Calculated properties

Formula & Space group & Case & Functional & Mean atomic volume [Å³/atom] & experimental value \\
\hline
VAs & P63/mmc, No. 194 & - & r2SCAN+rVV10 & 16.1 & - \\
KBa16Cu15O24 & Cm & - & r2SCANh & 21.1 & - \\
Ca48AlGe7O64 & Fm-3m, No. 225 & - & r2SCAN & 13.8 & - \\
CeRu2Ge2 & I4/mmm, No. 139 & - & r2SCAN & 18.2 & - \\
calcite (CaCO3) & - & - & r2SCAN & 12.3 & volume 12.27 Å³/atom (diffraction) \\
Li6MgNi7O16 & P-1 & - & r2SCAN & 8.8 & - \\
TcCo5Ga4 & P4/mmm, No. 123 & - & r2SCAN & 12.0 & - \\
V20Si3C8P & P422, No. 89 & spin-paired calculation & r2SCAN & 10.5 & - \\
beta-P4S5 & - & - & r2SCAN+rVV10 & 23.0 & volume 23.20 Å³/atom (diffraction) \\
HfMn4P2 & P42/mnm & - & r2SCAN & 12.9 & - \\
monoclinic Nb6C5 & C2/m, No. 12 & - & r2SCAN+rVV10 & 12.2 & volume 12.00 Å³/atom (diffraction) \\
ThCu4Au & F-43m, No. 216 & - & r2SCAN & 15.6 & - \\
Mg2ZrIr3 & Cmmm, No. 65 & - & PBEsol & 15.6 & - \\
Cd3BeS4 & I-42m, No. 121 & - & HSE06 & 22.1 & - \\
In8Se & I4/mmm, No. 139 & - & r2SCAN & 26.5 & - \\
AgIn2AsTe2 & I-4m2, No. 119 & - & r2SCAN & 32.1 & - \\
rhombohedral Sb & R-3m & - & r2SCAN+D4 & 30.9 & volume 30.14 Å³/atom (diffraction) \\
Sr6Ga3O & Cmc21 & - & r2SCAN & 34.9 & - \\
InAsTe3 & R3m & - & r2SCAN+rVV10 & 29.9 & - \\
Ca3Ni3Cu & Cmcm, No. 63 & - & r2SCAN & 19.1 & - \\
Mg2NiNb2O8 & C2/c & - & r2SCAN & 10.9 & - \\
LiCu2Zn2 & Cmcm & - & r2SCAN & 12.4 & - \\
LaY2Ir & Pnma & - & r2SCAN & 28.8 & - \\
LiPdSn4 & I4/mcm & - & r2SCAN+rVV10 & 21.6 & - \\
MgZn & Pmma, No. 51 & - & r2SCAN & 17.2 & - \\
In7OsV8O32 & C2/m, No. 12 & - & r2SCAN & 13.4 & - \\
double perovskite LiLa2TaO6 & - & - & HSEsol & 12.6 & - \\
TaMoN2 & Pmmn, No. 59 & - & r2SCAN & 10.3 & - \\
Bi8In4TaNb3O28 & P2/m, No. 10 & - & HSE06 & 13.7 & - \\
LuSc7In24S48 & R3 & - & r2SCANh & 22.0 & - \\
HfRhSn & P-62m, No. 189 & - & r2SCAN & 18.6 & - \\
Pd2CdSi & Cmcm, No. 63 & - & r2SCAN & 15.8 & - \\